| Formula | Space group | System | Method | Remark | Result | expt. |
|---|---|---|---|---|---|---|
| Bi₃Se₄ | R3̄m, rhombohedral | +1.6% uniaxial deformation along [11̄00] | PBE+D3(BJ) | - | N(E) within ~0.2 eV of EF 0.387 states/eV per atom; uniaxial tensile stress (negative in compression) -0.284 GPa | - |
| AlAg₂Co₂As | P3m1, trigonal | - | SevenNet-l3i5 (machine-learned potential) | - | volume 15.6 Å³ per atom | - |
| Cd₃CoPr₃Ho₅ | P6₃mc, hexagonal | - | DFT-PBE | - | unit-cell parameter a 10.47 Å; c-axis lattice parameter 7.067 Å | - |
| NbTiSiGe | Pmmm, orthorhombic | - | rev-vdW-DF2 | - | computed band-gap energy 0.00 eV | - |
| SnSi₂Ge₃ | Imm2, orthorhombic | -2% uniaxial deformation along [010] | DFT (LDA) | - | strain energy 3.901 meV atom⁻¹; uniaxial tensile stress (negative in compression) -2.685 GPa | - |
| CaGeO₃ | Pnma, orthorhombic | fixed CaHfO₃ cell | DFT (LDA) | - | reciprocal of the direction-averaged inverse hole effective mass 2.323 mₑ | - |
| HfTi₂CN₂ | P3m1, trigonal | +3% axial strain along [0001] at fixed cross-section | DFT-PBE | - | N(E) within ~0.4 eV of EF 0.358 states/eV per atom; strain energy 13.37 meV atom⁻¹; uniaxial tensile stress (negative in compression) 13.23 GPa | - |
| TiF₂Br₂ | Cmmm, orthorhombic | - | PBE+D3(BJ) | - | computed band-gap energy 0.54 eV | - |
| GeBrI | - | 2D sheet, +1% equibiaxial in-plane strain | HSE06@PBE | doubtful | valence band maximum below the vacuum level 6.80 eV | - |
| ZrTiCo2Si4 | Pm | +2% biaxial strain in the (100) plane | DFT-PBEsol | - | N(E) within ~0.2 eV of EF 0.527 states/eV per atom; strain energy 10.24 meV atom⁻¹; mean biaxial stress (tension positive) 6.046 GPa | - |
| Ag₂WZrS₄ | P3m1, trigonal | at 1 gigapascals | DFT-PBEsol | - | computed band-gap energy 0.00 eV | - |
| NbZrN₂ | P4/mmm, tetragonal | -3% axial strain along [110] at fixed cross-section | DFT-r2SCAN | - | N(E) within ~0.2 eV of EF 0.414 states/eV per atom; strain energy 22.19 meV atom⁻¹; uniaxial tensile stress (negative in compression) -22.07 GPa | - |
| Sc₄AsN₃ | Cm, monoclinic | - | HSE03 | - | computed band-gap energy 1.75 eV | - |
| CuAu-ordered InGaSb2 | P-4m2 | - | DFT-r2SCAN | - | formation enthalpy -0.22 eV per atom | - |
| chalcopyrite SnZnAs₂ | - | - | DFT-r2SCAN | - | volume 25.2 Å³ per atom | volume = 25.04 Å³/atom (diffraction) |
| Zn₅CoO₆ | P3m1, trigonal | - | LAK | doubtful | N(E) within ~0.4 eV of EF 0.030 states/eV per atom; spin polarisation near the Fermi level -70.72 % | - |
| rocksalt TaC | - | - | DFT-PBEsol | - | bulk modulus B0 347 GPa | bulk modulus = 330 GPa (298 K, isothermal) |
| NbScPb₂O₆ | Pmm2, orthorhombic | - | rev-vdW-DF2 | doubtful | effective mass of electrons 0.94 mₑ | - |
| SnO₂ | P3₂21, trigonal | - | HSEsol | - | computed band-gap energy 3.30 eV | SnO2 (rutile, P42/mnm): band gap = 3.5 eV |
| HfN | P6₃/mmc, hexagonal | initial space group P63/mmc | DFT-PBE | - | N(E) within ~0.2 eV of EF 0.263 states/eV per atom; mean magnitude of the group velocity on the Fermi surface 4.981 10⁵ m/s | - |
| Al₄GaAs₅ | R3m, rhombohedral | - | PET-OMat-S (machine-learned potential) | - | G_Hill 39.50 GPa; VRH Young's modulus 98.63 GPa | - |
| Ta7WC6Si2 | Cm | - | MACE-MPA-0 (machine-learned potential) | - | G_Hill 101.2 GPa; VRH Young's modulus 269.5 GPa; isotropic Poisson ratio (VRH) 0.332; speed of sound (longitudinal, polycrystalline) 5.561 km/s; transverse acoustic velocity vT in polycrystalline form 2.789 km/s; Debye temperature from elastic wave velocities 400.2 K | - |
| dhcp Al | - | - | optB88-vdW | - | N(E) within ~0.2 eV of EF 0.415 states/eV per atom; mean magnitude of the group velocity on the Fermi surface 13.08 10⁵ m/s | - |
| famatinite Cu₃SbS₄ | - | (001) biaxial strain, ε∥ = +1.5%, ε⊥ = 0 | DFT-r2SCAN | - | nearest-neighbor distance averaged over all atoms 2.331 Å; minimum first-shell distance around S 2.311 Å; first-shell S bond distance (max.) 2.458 Å | - |
| InLiO₂ | P6̄m2, hexagonal | at 4 GPa, starting from the P3m1 structure | GW (G₀W₀@PBE) | - | computed minimum vertical band gap 1.991 eV | - |
| AlGaN₂ | P3m1, trigonal | 50% unlike-species pairs, P3m1 ordering | DFT-PBEsol | - | volume 10.9 Å³ per atom | - |
| SiGeC14 | Imm2 | - | PET-MAD-S 1.6 (machine-learned potential) | - | volume 7.0 Å³ per atom | - |
| VBiCa₃O₇ | I4mm, tetragonal | - | DFT (LDA) | - | magnetic moment per atom 0.06 μB per atom | - |
| FeO | Fm-3m | +1% biaxial strain in the (001) plane | LAK | - | computed band-gap energy 0.00 eV | - |
| NiRu | P4/mmm, tetragonal | shear strain of +4.5% between the [001] and [100] directions | DFT-PBEsol | - | computed band-gap energy 0.00 eV | - |
| GeSiO4 | Cmmm | +2% biaxial strain in the (001) plane | DFT-PBEsol | - | softest optical mode frequency at q = 0 (negative if unstable) 186.4 cm⁻¹; mean high-frequency relative permittivity 3.936 | - |
| AlYO₃ | Cm, monoclinic | - | HSE06@PBE | - | computed band-gap energy 4.13 eV | - |